Calculated properties

DFT-PBEsol predicts that aluminum tantalate in I41/amd has a formation energy of -2.90 eV/atom.
DFT-PBE gives BNbO4 in I41/amd (remark: doubtful: it includes the strain energy of another functional's geometry) a formation energy of -2.56 eV/atom.
DFT-PBE gives ZrWO5 in Pmm2 a formation energy of -2.53 eV/atom.
PW91 gives CoAgGe2 in Pmn21 (remark: doubtful: it includes the strain energy of another functional's geometry) a formation energy of 0.22 eV/atom.
DFT-PBE predicts that ScLuAl2O6 in I-42m (remark: doubtful: it includes the strain energy of another functional's geometry) has a formation energy of -3.11 eV/atom.
DFT-PBE gives Sc3FeSi2 in Pnma a formation energy of -0.63 eV/atom.
DFT-PBE predicts that Ga4BiAs2Sb in Pmm2 (remark: doubtful: it includes the strain energy of another functional's geometry) has a formation energy of -0.17 eV/atom.
DFT-PBEsol predicts that W2ReO9 in P-3m1 has a formation energy of -2.01 eV/atom.
Experimentally, ZnTe (zincblende (B3), F-43m) has a formation enthalpy of -120 kJ/mol (298 K). WC gives wurtzite ZnTe in P63mc a formation energy of -0.25 eV/atom.
DFT-r2SCAN predicts that Be3Cd2Zn2Te7 in R3m (remark: doubtful: it includes the strain energy of another functional's geometry) has a formation energy of -0.45 eV/atom.
DFT-PBEsol predicts that Pb2CuWSe6 in I4/m has a formation energy of -0.17 eV/atom.
PW91 predicts that ZrHfSiGe in Pmm2 (remark: doubtful: it includes the strain energy of another functional's geometry) has a formation energy of -0.50 eV/atom.
DFT-PBEsol predicts that LaScHf2O7 in C2 has a formation energy of -3.50 eV/atom.
PET-MAD-S 1.6 (machine-learned potential) predicts that Ag2I3 in R-3c has a formation energy of -0.36 eV/atom.
revPBE predicts that PbCdS2 in P3m1 (remark: doubtful: it includes the strain energy of another functional's geometry) has a formation energy of -0.47 eV/atom.
DFT-PBE predicts that HfNbN2 in P-6m2 has a formation energy of -1.36 eV/atom.
rev-vdW-DF2 gives PtNiGe in P63/mmc (remark: doubtful: it includes the strain energy of another functional's geometry) a formation energy of -0.22 eV/atom.
DFT-PBE predicts that V2AgO4 in I41/amd (spins ferromagnetic) has a formation energy of -1.77 eV/atom.
Measurements on PtGe (Pnma) find a formation enthalpy of -90.79 kJ/mol (direct synthesis calorimetry). LAK gives orthorhombic platinum monogermanide (remark: doubtful: it includes the strain energy of another functional's geometry) a formation energy of -0.41 eV/atom.
WC predicts that In2Al4P3As3 in Cm has a formation energy of -0.41 eV/atom.
PBE+U gives LiMn2O3F in Pnma a formation energy of -2.32 eV/atom.
PBE+U predicts that Ca2VNbO6 in P21/m has a formation energy of -3.16 eV/atom.
WC predicts that TiWAl2Co2 in Pm (remark: doubtful: it includes the strain energy of another functional's geometry) has a formation energy of -0.30 eV/atom.
DFT-PBE predicts that TaNbNi2Al4 in Cm (remark: doubtful: it includes the strain energy of another functional's geometry) has a formation energy of -0.24 eV/atom.
PET-OMat-S (machine-learned potential) gives HfSi4C5 in P3m1 a formation energy of -0.14 eV/atom.
MACE-MPA-0 (machine-learned potential) predicts that AuCu2 in I4/mmm has a formation energy of -0.02 eV/atom.
rSCAN gives MgSnCSe in R3m a formation energy of 0.30 eV/atom.
MS2 predicts that Mg2CdSe2S in Cmc21 (remark: doubtful: it includes the strain energy of another functional's geometry) has a formation energy of -1.14 eV/atom.
DFT (LDA) gives GeSiS2Se2 in C2 (C2 order with 50% unlike pairs) a formation energy of -0.43 eV/atom.
PBE+D3(BJ) gives TiZrS2Se2 in P3m1 a formation energy of -1.36 eV/atom.
PET-OMat-S (machine-learned potential) predicts that Cd2SSe in P3m1 has a formation energy of -0.63 eV/atom.
DFT-PBE predicts that GaAlSb2 in R3m has a formation energy of -0.16 eV/atom.